AuF6V (P-1); r²SCAN+U; computed minimum vertical gap between the valence and conduction bands: 1.19 eV
AgF6K2 (I4/mmm); r2SCAN meta-GGA; average volume per atom: 15.7 Å³ per atom
Ba2MoO6Os (Fm-3m); r²SCAN+U; density: 8.10 g cm⁻³; decomposition energy (negative if stable): 47 meV atom⁻¹
ThMn2Si2 (I4/mmm); r2SCAN meta-GGA; density: 7.49 g cm⁻³; decomposition energy (negative if stable): -105 meV atom⁻¹; cohesive energy of the solid: 4.98 eV per atom; DOS(EF): 0.36 per eV per atom
As2Mn4Te (I-4m2); HSE06 hybrid DFT; computed minimum vertical gap between the valence and conduction bands: 1.03 eV
LiMgPtSb (F-43m); r2SCAN meta-GGA; average volume per atom: 17.4 Å³ per atom
Ba2ZnO2Br2 (I4/mmm); r2SCAN meta-GGA; density: 5.68 g cm⁻³; decomposition energy (negative if stable): 61 meV atom⁻¹; cohesive energy of the solid: 4.34 eV per atom
AlN2Sc (R-3m); r²SCANh; net magnetic moment μ: 0.00 Bohr magnetons per atom
LuNbO6Pb2 (R3), compare: mixture; RPBE; volume calculated with the RPBE functional: 15.31 Å³ per atom; energy of formation E_f at the RPBE level: -2.137 eV per atom
Lu3ScTe6 (C2/m); r²SCAN+rVV10; net magnetic moment μ: 0.00 Bohr magnetons per atom
Ca2I5Tl (Cc); DFT (PBE); density: 4.24 g cm⁻³; decomposition energy (negative if stable): 45 meV atom⁻¹; cohesive energy of the solid: 2.91 eV per atom
GaIrS3 (Cmc2_1); DD-r²SCANH with spin-orbit coupling; DD-r²SCANH Eg(min. direct) − Eg(fundamental): 0.04 eV
NaMg4BN4 (R-3m); r2SCAN meta-GGA; E_f: -0.82 eV per atom
Cu3PS4 (Pmn21), gap: HSE06, wavelength: 589, thickness: 500; r2SCAN meta-GGA; computed Kane energy parameter of the lowest vertical band-to-band transition: 0.94 eV
OTl2 (R-3m); r2SCAN meta-GGA; average volume per atom: 23.9 Å³ per atom; vs experiment: volume 22.51 Å³/atom (diffraction)
CoCrO5P (C2/m); r²SCAN+U; average volume per atom: 11.9 Å³ per atom